Calculated properties

TiCuAl4 (Amm2), -0.5% biaxial strain in the (001) plane by EAM (force field) => volume 16 Å³/atom
carborundum (Cm, no. 8) by r2SCAN => volume 11 Å³/atom [experimental value: SiC (R3m): volume 10.36 Å³/atom (diffraction)]